Calculated properties

formula	symmetry	method	result	measured
tetragonal FeAgCsF<sub>6</sub>	P4<sub>1</sub>	r2SCAN+rVV10	magnetization M 0.0 Bohr magnetons per atom	-
Na2SrC	Fm-3m	r2SCAN+rVV10	enthalpy of formation 1.0 eV/atom	-
tetragonal UThSb<sub>2</sub>As<sub>2</sub>	I4mm	r2SCAN+rVV10	mass per unit volume 9.30 g/cm3; energy above the lowest-energy combination of other phases 46 meV/atom; cohesive energy of the solid 4.93 eV/atom; density of states at the Fermi energy 0.33 per eV per atom	-
rhombohedral Zr<sub>2</sub>RhLiS<sub>6</sub>	R-3	r2SCAN+rVV10	mass per unit volume 4.01 g/cm3; energy above the lowest-energy combination of other phases 58 meV/atom; cohesive energy of the solid 5.22 eV/atom	-
Mg4MnTe4S	I-4	hybrid DFT (HSE06)	band gap narrowing due to parallel spin alignment (HSE06) 0.29 eV; FM-state bandgap (HSE06) 2.93 eV	-
orthorhombic PdLa<sub>2</sub>H<sub>2</sub>O<sub>2</sub>	Cmce	DFT (r2SCAN)	mass per unit volume 6.59 g/cm3; cohesive energy of the solid 5.30 eV/atom	-
tetragonal SnSrCs<sub>2</sub>Te<sub>4</sub>	I-42m	hybrid DFT (HSE06)	calculated band-gap energy 2.0 eV	-
monoclinic MgSr<sub>2</sub>PoO<sub>6</sub>	P2<sub>1</sub>/c	DD-r2SCANH with spin-orbit coupling	lowest direct band-to-band transition energy minus band gap in DD-r2SCANH 0.05 eV	-
Na2Al3AsTe4	P1	HSEsol	enthalpy of formation -0.7 eV/atom	-
LiMn2AgSb2	P4222	DFT (r2SCAN)	enthalpy of formation -0.3 eV/atom	-
trigonal Be<sub>2</sub>MgN<sub>2</sub>	P-3m1	HSEsol	calculated band-gap energy 5.4 eV	-
rhombohedral CuNa<sub>4</sub>As<sub>2</sub>	R-3m	DFT (PBE)	average volume per atom 26 Å³ per atom	-
ErTi2B6	P6/mmm	DFT (PBE)	mass per unit volume 6.36 g/cm3; energy above the lowest-energy combination of other phases 11 meV/atom; density of states at the Fermi energy 0.19 per eV per atom	-
triclinic VZn<sub>3</sub>SiN<sub>5</sub>	P1	an optimally tuned hybrid (PBE-based, with a spin-orbit correction)	calculated difference between the minimum direct gap and the fundamental gap with the optimally tuned hybrid functional 0.41 eV	-
orthorhombic AlNiNb	Cmcm	r2SCAN+rVV10	calculated band-gap energy 0.0 eV	-
monoclinic Bi<sub>2</sub>AuAg<sub>2</sub>K<sub>3</sub>	C2/m	r2SCAN+rVV10	enthalpy of formation -0.4 eV/atom	-
tetragonal CrAcSrO<sub>4</sub>	I4mm	r2SCAN with spin-orbit coupling in second variation	orbital magnetic moment of the most magnetic atom (r2SCAN) -0.026 μB	-
TaBO4	P4/nbm	DFT (r2SCAN)	average volume per atom 8 Å³ per atom	TaBO4 (I41/amd): volume 8.82 Å³/atom (diffraction)
monoclinic double perovskite FeMnLa<sub>2</sub>O<sub>6</sub>	-	DFT (r2SCAN)	enthalpy of formation -2.9 eV/atom	-
monoclinic Cr<sub>5</sub>RbTe<sub>4</sub>Se<sub>4</sub>	C2/m	DFT (r2SCAN)	average volume per atom 25 Å³ per atom	-
ε-ferric oxide	-	r2SCAN+U	average volume per atom 11 Å³ per atom	volume 10.56 Å³/atom (diffraction)
monoclinic MoFe<sub>4</sub>Li<sub>4</sub>O<sub>10</sub>	C2/m	r2SCAN+U	maximum magnetic moment on an individual atom 3.98 μB; magnetization 1.14 T; FM stabilisation energy against the most favourable competing order -36 meV per magnetic atom	-
orthorhombic SnCu<sub>2</sub>Tl<sub>2</sub>S<sub>4</sub>	C222	HSEsol	calculated band-gap energy 0.8 eV	SnCu2Tl2S4 (Ibam): band gap 1.4 eV (powder)
Ag3FeCl6	P21/c	r2SCAN+rVV10	magnetization M 0.0 Bohr magnetons per atom	-